Crystal; Symmetry; System; Functional; Remark; Result; experimental value
RbLiZnF6; P312, no. 149; +1.5% uniaxial deformation along [0001]; DFT-r2SCAN; -; lowest optical phonon at the zone centre (negative if imaginary) 65.12 cm⁻¹; -
B2NP; P-4m2, no. 115; +2% uniaxial deformation along [001]; DFT-r2SCAN; -; mean transverse strain -0.369 %; -
V2GeO; R3m; -; MACE-MPA-0 (machine-learned potential); doubtful: it relaxed to a cell whose proportions differ from the given one's by over 8%; volume 13.8 Å³/atom; -
BaOBr; C2/m, no. 12; -; rVV10; -; volume 25.9 Å³/atom; -
ordered In0.5Al0.5P; P-4m2, no. 115; +3% biaxial (100) strain at constant perpendicular cell length; DFT-HSE06; -; computed band gap 1.87 eV; In0.5Al0.5P (zincblende random alloy, F-43m): smallest direct gap 2.6 eV (film, low-temperature optical absorption)
Y3Al; Pm-3m, no. 221; -; PET-OMAD-S (machine-learned potential); without LO-TO splitting; top optical phonon 195 cm-1; -
ordered Si0.5Ge0.25Sn0.25; P3m1, no. 156; biaxially strained by -1% in the (10-10) plane; DFT-r2SCAN; -; "density of states within about 0.2 eV of the Fermi level 0.080 states/eV per atom; energy relative to the unstrained cell 2.686 meV/atom; mean in-plane stress, positive in tension -1.694 GPa"; -
YNiNS; R-3m, no. 166; -; HSE06+D3(BJ); -; energy of formation -0.77 eV/atom; -